Q: What does rVV10 give for trigonal Mo3 Se2 Te4 [P3m1] (remark: without LO-TO splitting)?
A: The highest phonon wavenumber at q = 0 (without LO–TO splitting) is 312 cm-1.

Q: What does DFT (r2SCAN) give for tetragonal In3 Ru1 [P4_2/mnm] ((110) biaxial strain, ε = +1%) (remark: without LO-TO splitting)?
A: The highest phonon wavenumber at q = 0 (without LO–TO splitting) is 249 cm-1.

Task: estimate the DFT-PBEsol result for Al1 Sb1 ([110], [001] shear strain component = +0.75%) (remark: without LO-TO splitting).
Answer: highest phonon wavenumber at q = 0 (without LO–TO splitting) 313 cm-1
In experiments on unstrained Al1 Sb1 (F-43m), the highest zone-centre phonon is 319 cm⁻¹ (infrared reststrahlen reflectivity).

Task: estimate the SevenNet-l3i5 (machine-learned potential) result for tetragonal Ga2 Ta1 Ti4 V1 [I4/mmm] (remark: doubtful: it relaxed to a cell whose proportions differ from the given one's by over 8%; without LO-TO splitting).
Answer: highest phonon wavenumber at q = 0 (without LO–TO splitting) 281 cm-1

Q: What does HSE06+D3(BJ) give for 3R-TaSe2 (at p = 2 GPa) (remark: without LO-TO splitting)?
A: The highest phonon wavenumber at q = 0 (without LO–TO splitting) is 272 cm-1.

Task: estimate the DFT (r2SCAN) result for tetragonal Al5 As1 N2 P2 [I-4m2] (at p = 1.5 GPa) (remark: without LO-TO splitting).
Answer: highest phonon wavenumber at q = 0 (without LO–TO splitting) 609 cm-1

Q: What does MACE-MPA-0 (machine-learned potential) give for trigonal Ag1 Cu2 Pd3 [P-3m1] (remark: without LO-TO splitting)?
A: The highest phonon wavenumber at q = 0 (without LO–TO splitting) is 219 cm-1.

Q: What does DFT (r2SCAN) give for rhombohedral Ga1 In4 P3 Sb2 [R3m] ((11-20)-plane biaxial strain: +1.6%, cell clamped out of plane) (remark: without LO-TO splitting)?
A: The highest phonon wavenumber at q = 0 (without LO–TO splitting) is 308 cm-1.

Q: What does DFT-PBEsol give for BaSc2ZnSe5 [I4/mcm] (remark: without LO-TO splitting)?
A: The highest phonon wavenumber at q = 0 (without LO–TO splitting) is 280 cm-1.

Q: What does PET-OMAD-S (machine-learned potential) give for hexagonal Al1 C2 Ta3 [P6_3/mmc] (remark: without LO-TO splitting)?
A: The highest phonon wavenumber at q = 0 (without LO–TO splitting) is 653 cm-1.

Task: estimate the hybrid DFT (HSE06) result for Sr2SH2 [I4/mmm] (remark: without LO-TO splitting).
Answer: highest phonon wavenumber at q = 0 (without LO–TO splitting) 978 cm-1

Q: What does PET-OMAD-S (machine-learned potential) give for tetragonal Au1 Mg1 Se4 Zn2 [I-42m] (remark: without LO-TO splitting)?
A: The highest phonon wavenumber at q = 0 (without LO–TO splitting) is 289 cm-1.

Q: What does DFT-PBEsol give for triclinic ordered ScTe0.5Se1.5 [P1] ((010) biaxial strain, ε = -1.5%) (remark: without LO-TO splitting)?
A: The highest phonon wavenumber at q = 0 (without LO–TO splitting) is 284 cm-1.

Task: estimate the DFT (r2SCAN) result for tetragonal In1 Y2 Zn1 [P4/mmm] (uniaxial [001] strain of -2.4%) (remark: without LO-TO splitting).
Answer: highest phonon wavenumber at q = 0 (without LO–TO splitting) 163 cm-1

Q: What does DFT-PBEsol give for CuPt-ordered In0.5Al0.5P [R3m] (at p = 3 GPa) (remark: without LO-TO splitting)?
A: The highest phonon wavenumber at q = 0 (without LO–TO splitting) is 437 cm-1.

Q: What does DFT-PBEsol give for MgPt2In [I4/mmm] (-1.5% biaxial strain in the (001) plane) (remark: without LO-TO splitting)?
A: The highest phonon wavenumber at q = 0 (without LO–TO splitting) is 299 cm-1.

Q: What does DFT-PBEsol give for tetragonal Ga1 Sc1 Zr1 [I4mm] (at the lattice parameters of ScZrAl) (remark: without LO-TO splitting)?
A: The highest phonon wavenumber at q = 0 (without LO–TO splitting) is 206 cm-1.

Q: What does DFT-PBEsol give for HfCuIn [P63mc] (remark: without LO-TO splitting)?
A: The highest phonon wavenumber at q = 0 (without LO–TO splitting) is 219 cm-1.

Task: estimate the DFT-PBEsol result for rhombohedral Al1 Ge1 Te2 [R-3m] (remark: without LO-TO splitting).
Answer: highest phonon wavenumber at q = 0 (without LO–TO splitting) 238 cm-1

Q: What does PET-OMAD-S (machine-learned potential) give for GaB2NP2 [P3m1] (remark: without LO-TO splitting)?
A: The highest phonon wavenumber at q = 0 (without LO–TO splitting) is 892 cm-1.

Task: estimate the DFT-PBEsol result for tetragonal Ga2 In1 Sb3 [I-4m2] (at p = 2 GPa) (remark: without LO-TO splitting).
Answer: highest phonon wavenumber at q = 0 (without LO–TO splitting) 220 cm-1

Q: What does optB88-vdW give for tetragonal ordered CdS0.5Se0.5 [I4_1/amd] (at p = 2 GPa) (remark: without LO-TO splitting)?
A: The highest phonon wavenumber at q = 0 (without LO–TO splitting) is 244 cm-1.

Q: What does DFT-PBEsol give for cubic H6 Li2 Pt1 [Fm-3m] ((001) biaxial strain, ε = +1.2%) (remark: without LO-TO splitting)?
A: The highest phonon wavenumber at q = 0 (without LO–TO splitting) is 2134 cm-1.

Q: What does SevenNet-0 (machine-learned potential) give for tetragonal Al5 Pt1 Ti1 [P4/mmm] (remark: without LO-TO splitting)?
A: The highest phonon wavenumber at q = 0 (without LO–TO splitting) is 290 cm-1.